ordered ZrS1.5Te0.5 [No. 156] was studied in rVV10, where its electronic density of states near the Fermi level (within about 0.2 eV) equals 0.268 states/eV per atom. When FeLaO3 (orthorhombic perovskite, Pnma) is measured, the ordered moment is 3.9 μB (for Fe). Within vdW-DF2, rhombohedral FeLaO3 is found to have an electronic density of states near the Fermi level (within about 0.2 eV) of 0.666 states/eV per atom, a spin polarization around the Fermi energy of -67.05 % and a highest spin moment of any atom of 2.732 μ_B. Within LDA, AlBNP [Pmm2] is found to have an electronic density of states near the Fermi level (within about 0.2 eV) of 0.160 states/eV per atom and a ⟨vF⟩ of 8.749 10⁵ m/s. Al3PtWTi [No. 38] (ε_[010] = -2%, uniaxial) was studied in r²SCAN+SOC, where its electronic density of states near the Fermi level (within about 0.2 eV) equals 0.289 states/eV per atom, its strain-induced change in total energy equals 2.495 meV per atom and its σ_uniaxial (tensile > 0) equals -2.772 GPa. Within BEEF-vdW, RhPtMo2 [No. 25] is found to have an electronic density of states near the Fermi level (within about 0.2 eV) of 0.634 states/eV per atom and a ⟨vF⟩ of 4.895 10⁵ m/s. AuBa2 [No. 139] was studied in PBEsol, where its electronic density of states near the Fermi level (within about 0.2 eV) equals 0.813 states/eV per atom and its ⟨vF⟩ equals 4.247 10⁵ m/s. RuW2Ta [No. 216] was studied in vdW-DF, where its electronic density of states near the Fermi level (within about 0.2 eV) equals 0.831 states/eV per atom. PtSnTe3S [P3m1] (-1% uniaxial strain along [11-20]) was studied in r²SCAN+D3(BJ), where its electronic density of states near the Fermi level (within about 0.2 eV) equals 0.331 states/eV per atom, its strain-induced change in total energy equals 0.417 meV per atom and its σ_uniaxial (tensile > 0) equals -0.622 GPa.